Boltzmann equation in PET-MAD, on a structure that the potential relaxed and DFT didn't run on AgSbS2 (silver antimony disulfide) in #15, temperature: 300 finished: mean phonon thermal conductivity κph at room temperature from the Peierls-Boltzmann equation with a learned interatomic potential = 0.63 W/m-K, highest principal lattice thermal conductivity at room temperature from the Peierls–Boltzmann equation with a machine-learned force field = 0.82 W/m-K, lowest directional lattice thermal conductivity at room temperature from the Boltzmann transport equation with a machine-learning interatomic potential = 0.47 W/m-K, ratio of largest to smallest principal lattice thermal conductivity at room temperature from the phonon Boltzmann equation with a machine-learnt potential = 1.76, mean lattice contribution to the thermal conductivity at room temperature with all elements monoisotopic (Boltzmann equation, machine-learnt potential) = 0.63 W/m-K, average phonon broadening relative to mode frequency at room temperature from the BTE with a machine-learning force field = 4.50 % [measured: AgSbS2 (phase not stated): thermal conductivity = 0.5 W/(m K) (298 K)]
HSE06 run on Y2SeS2 in #164 finished: theoretical minimum direct energy gap = 2.96 eV, theoretical band-gap energy (incl. SOC) = 2.64 eV
Boltzmann equation in r²SCAN+rVV10 run on PbAl2Te4 in #56, temperature: 300 finished: directionally averaged lattice thermal conductivity κL at room temperature from the r2SCAN phonon BTE = 0.36 W/m-K, smallest eigenvalue of the κL tensor at room temperature (r2SCAN-BTE) = 0.20 W/m-K, r2SCAN Boltzmann-transport lattice thermal conductivity anisotropy (highest/lowest direction) at room temperature = 2.85, average relative linewidth ⟨Γ/ω⟩ at room temperature from the r2SCAN phonon Boltzmann equation = 5.22 %, fraction of the phonon thermal conductivity carried by interband tunneling at room temperature (r2SCAN BTE) = 35.10 %
r²SCAN+rVV10 run on GeSiB5 in #12 finished: ΔEf = 0.00 eV/atom
PBEsol run on Hf3TiB4N2 in #187 finished: volume = 10.0 Å^3/atom
PBEsol run on MgTi4N4 in #139 finished: bulk modulus = 207 GPa
r²SCAN run on RbAg3Au2 in P6/mmm finished: volume = 22.4 Å^3/atom
r²SCAN+U run on GaCrF6 in #148 finished: site magnetic moment (max.) = 2.42 Bohr magnetons, magnetic polarization J = 0.38 T, magnetic energy difference ΔE = E_other − EFM (lowest-energy other order) = 1 meV per magnetic atom
PBEsol, with independent particles run on TiIr2Be in Fm-3m, gap: HSE06, wavelength: 365, period: 100, width: 30, height: 150 finished: real part of the film's complex refractive index at 365 nm = 4.58, imaginary part of the film's refractive index at 365 nm = 3.11
r²SCAN+rVV10 run on MgHBr (0001) surface in #166 finished: ionization energy = 5.88 eV
phonons at Γ and the response to a field (r²SCAN) run on ZrRuOsSi in P4/nmm, temperature: 300, bands: hse06, carriers: holes, doping: 19 finished: static relative permittivity supplied to AMSET = 55.3, effective polar optical phonon energy = 38 meV
r²SCAN+DMFT at 600 K with no U on the anions and a fixed double counting, paramagnetic, from the conductivity under 0.5 eV run on FeN in F-43m, double counting: fixed, bands: r2scan, kelvin: 600, wavelength: 5000 (remark: as a metal, which may be false) finished: effective plasma frequency ωp from the DMFT optical spectral weight below 0.5 eV = 4.61 eV
r²SCAN+rVV10 run on Ag2CdSiTe3S in #8 finished: volume = 28.4 Å^3/atom
r²SCAN+rVV10 run on Na2BaS4 in #140 finished: crystallographic density Dx = 3.03 g cm⁻³, formation energy ΔEcp relative to the most competing phases = 41 meV atom⁻¹, E_coh = 3.66 eV/atom
r²SCAN run on Mo2Ir3B5 in #44 finished: ΔEf = -0.40 eV/atom
r²SCAN run on VRu3C in #221 finished: crystallographic density Dx = 9.62 g cm⁻³, formation energy ΔEcp relative to the most competing phases = 301 meV atom⁻¹, E_coh = 6.18 eV/atom, density of states at the Fermi energy = 0.85 per eV per atom
r²SCAN+rVV10 run on Cs2PbGe in #5 finished: crystallographic density Dx = 5.15 g cm⁻³, formation energy ΔEcp relative to the most competing phases = 22 meV atom⁻¹, E_coh = 2.53 eV/atom
r²SCAN+rVV10 run on Mg3As2 (trimagnesium diarsenide) in #142 finished: bulk modulus = 54 GPa
r²SCAN+rVV10 run on Pd2SnS6 in #164 finished: volume = 20.5 Å^3/atom
r²SCAN run on Hf3C2N (130) surface in #71 finished: WF = 3.02 eV
r²SCAN run on LuAgMg2S4 in #65 finished: shear modulus = 36 GPa, E-modulus = 94 GPa
r²SCAN run on GdAu3O6 in C2/c (remark: the magnetic order is undecided) finished: site magnetic moment (max.) = 6.88 Bohr magnetons, magnetic polarization J = 0.00 T, magnetic energy difference ΔE = E_other − EFM (lowest-energy other order) = 0.0 meV per magnetic atom
HSE06 run on TeO2 (tellurium(IV) oxide) in #43 (remark: without LO-TO splitting) finished: maximum zone-center phonon frequency (no LO-TO splitting) = 803 cm-1 [measured: TeO2 (alpha-TeO2 tetragonal, P41212): highest zone-centre phonon = 784 cm⁻¹ (single crystal, polarized Raman)]
r²SCAN+rVV10 run on Zn2AuInTe4 in #82 finished: ΔEf = -0.38 eV/atom
r²SCAN run on cubic yttrium oxide fluoride in #216 finished: bulk modulus = 156 GPa
r²SCAN run on Cs2Sc(HPO3)2Cl in #164 finished: clamped-ion dielectric permittivity ε(∞) = 2.65, lowest optical phonon frequency at Γ = -46 cm-1, frequency of the highest optical mode at the Γ point (LO–TO splitting included) = 2348 cm-1
r²SCAN with independent particles and HSE06's gap, at 633 nm run on MgZnAl2Sb2Te2 in #4, gap: HSE06, wavelength: 633, thickness: 500 finished: refractive index at 633 nm (for photon energies below the direct gap) = 3.14, birefringence at 633 nm (if below the direct band gap) = 0.029
Boltzmann equation in r²SCAN run on In6MoO12 in #148, temperature: 300 finished: directionally averaged lattice thermal conductivity κL at room temperature from the r2SCAN phonon BTE = 2.10 W/m-K, smallest eigenvalue of the κL tensor at room temperature (r2SCAN-BTE) = 1.97 W/m-K, r2SCAN Boltzmann-transport lattice thermal conductivity anisotropy (highest/lowest direction) at room temperature = 1.21, average frequency-normalised phonon broadening at room temperature at the r2SCAN level = 6.0 %, wave-like tunneling fraction of the lattice thermal conductivity at room temperature calculated with r2SCAN = 36 %
AMSET without the carriers' screening of phonons (r²SCAN's bands fitted to HSE06's, with spin-orbit coupling) run on MgHgSn2P4 in #82 finished: AMSET electron drift mobility at T = 600 K = 440 cm²/Vs, n-type PF_max at 600 K calculated with AMSET = 7.8 μW/(cm K²), AMSET thermopower at n = 10¹⁹ cm⁻³ and T = 600 K = -135 μV K⁻¹, peak n-type ZT at 600 K with an assumed lattice thermal conductivity = 0.36, AMSET electron mobility along the second-best axis at 600 K = 454 cm²/Vs, polar optical phonon scattering rate of electrons in the pure crystal at 600 K = 30.0 per ps
r²SCAN run on ZnSiS3 (100) surface in #136 finished: surface formation energy = 0.31 J/m²
DD-RSH-CAM with spin-orbit coupling run on AgTaO3 in R-3 finished: theoretical energy by which the lowest direct gap exceeds the band gap with the DD-RSH-CAM functional = 0.06 eV
HSE06 run on K4CaI6 in #167 finished: theoretical minimum direct energy gap = 4.89 eV